Computed values

Within DFT (LDA), Zn₃Ni₂Sr (P6/mmm) is found to have a density of states within about 0.4 eV of the Fermi level of 0.508 states/eV per atom.

Biᵢ× in Sn₃SbBi₃ (P-1) (supercell of 28 atoms) was studied in BEEF-vdW, where its density of states within about 0.4 eV of the Fermi level equals 0.530 states/eV per atom.

Cd_Sn in SnAg₂Au (P4/mmm) (1/8 substitution) was studied in DFT-r2SCAN, where its substitution energy equals -0.45 eV.

Within r²SCAN+SOC, AlRu₄Ta₂Ti (R-3m) (remark: doubtful: it includes the strain energy of another functional's geometry) is found to have a formation energy of -0.73 eV/atom.

Within DFT-HSE06, ScZrSe3 (P-6c2) is found to have a density of states within about 0.4 eV of the Fermi level of 0.226 states/eV per atom.

Ga₃In₄BSb₈ (P3m1) was studied in DFT (LDA), where its formation energy equals 0.05 eV/atom.

the Zn₂Pd₈Sb (110) surface (C2/m) (t_film = 3.9 Å) was studied in DFT-r2SCAN, where its mean distance to the nearest neighbour equals 2.570 Å, its distance between the film's outermost nuclei equals 3.142 Å and its shortest distance between two atoms equals 2.538 Å.

Cd₂BeSeTe₂ (Imm2) was studied in DFT-PBEsol, where its volume equals 27.6 Å³/atom.

Within DFT-r2SCAN, ordered Sn₀.₂Ge₀.₆Si₀.₂ (Cm) is found to have a lattice constant a of 13.59 Å, a lattice constant b of 4.103 Å and a lattice constant c of 10.05 Å.

Within DFT-HSE06, ReUB₄ (Cmmm) is found to have a density of states within about 0.4 eV of the Fermi level of 0.393 states/eV per atom.

Within HISS, Cu₁₀Ni₃Co (C2) is found to have a theoretical band gap of 0.00 eV.

V5S8 (C2/m) was studied in DFT-r2SCAN, where its density of states within about 0.4 eV of the Fermi level equals 0.333 states/eV per atom, its spin polarisation near the Fermi level equals 84.61 % and its largest spin moment on one atom equals 1.902 μB. In the lab, it shows an ordered moment of 1.5 μB (for V, neutron diffraction).

Within DFT-HSE06, the (101) surface of Zr4GaSi (P4/mcc) (6.2 Å film) is found to have a theoretical band gap of 0.00 eV.

Within DFT-HSE06, Zn substituting for Ga (next to 1 P and 3 Sb) in Ga4Al2P3Sb3 (Pm) (1 in 8) is found to have a substitution energy of 0.54 eV.

The (010) surface of MnFe7 (Cmmm) (5.9 Å film) was studied in DFT-r2SCAN (remark: doubtful: the cell isn't fully relaxed), where its density of states within about 0.2 eV of the Fermi level equals 0.955 states/eV per atom, its spin polarisation near the Fermi level equals -63.21 % and its largest spin moment on one atom equals 3.795 μB.

Within DFT-HSE06, V_Sr× (site 2 of 2) in Sr₈Sb₅Te (I-4) (supercell size: 28 atoms, reference: pure elements) (remark: doubtful: it includes the strain energy of another functional's geometry) is found to have a formation energy of 3.97 eV.

Within PET-OMat-S (machine-learned potential), Al₃NiLuLa₂Ge₂ (Amm2) is found to have a shear modulus (Hill average) of 36.69 GPa, a Young's modulus (Hill average) of 94.65 GPa, a highest zone-centre vibration of the computed cell of 301.1 cm⁻¹, an energy of mixing from Lu3NiAl3Ge2 and La3NiAl3Ge2 in the P-62m structure of 7.000 meV/atom, a Poisson's ratio (Hill average) of 0.290 and a longitudinal speed of sound in a polycrystal of 4.380 km/s.

Within DFT-r2SCAN, Al₂ZnSc₃ (P4/mmm) is found to have a formation energy of -0.48 eV/atom.

the ordered In₀.₅Ga₀.₅Bi (110) surface (C2/m) (t_film = 12.8 Å) was studied in DFT-r2SCAN (remark: doubtful: it includes the strain energy of another functional's geometry), where its surface energy equals 0.39 J/m2.

Within DFT-HSE06, V4W3Cr (P4/mmm) is found to have a density of states within about 0.4 eV of the Fermi level of 0.766 states/eV per atom.

Within DFT-HSE06, the (010) surface of CsHgFCl2 (P21/m) (11.2 Å film) (remark: doubtful: it includes the strain energy of another functional's geometry) is found to have a surface energy of 0.11 J/m2.

A two-dimensional crystal of SnSe₂ (R-3m) (3-layer-thick film) was studied in PBEsol+D3(BJ), where its electron affinity equals 5.31 eV. Experiment gives SnSe2 (P-3m1) an electron affinity of 5.18 eV (n-type).

Within DFT-HSE06, the Cu₁₃Au₂ (010) surface (P-1) (t_film = 10.8 Å) (remark: doubtful: it includes the strain energy of another functional's geometry) is found to have a surface energy of 1.39 J/m2.

Within DFT-HSE06, ZnCdAc4O8 (Cmmm) is found to have a mean distance from Cd to its 4 nearest neighbours of 2.132 Å.